Nd2O12Pb2W2Zn (#148) by DFT (PBEsol) → largest spin moment on one atom 2.821 μB
Co2Rh4Ni5 (P-1) by DFT (LDA) → net moment 0.61 μB/atom
CuDyPb (#216) by DFT (PBEsol) → elastic Debye temperature 203.9 K
nickel tungsten oxide (#13), ε_biax = -1% in the (010) plane by hybrid DFT (HSE06) → largest spin moment on one atom 1.725 μB, median energy of the optical transitions 8.079 eV; vs measured: NiWO4 (P2/c): ordered moment = 2.25 μB (for Ni, by neutron diffraction, on a single crystal)
Fe3Ge (Pm-3m), -2% uniaxial strain along [001] by DFT (PBEsol) → volume 11.5 Å³/atom; vs measured: unstrained Fe3Ge (P63/mmc): volume = 12.21 Å³/atom (diffraction)
Li2MgS2SiTe2 (#5) by hybrid DFT (HSE06) → calculated smallest direct gap 3.095 eV
Au4Sb2Sr (#166) by DFT (PBEsol) → calculated band gap 0.00 eV
gallium orthovanadate (#30) by DFT (r2SCAN) → volume 9.8 Å³/atom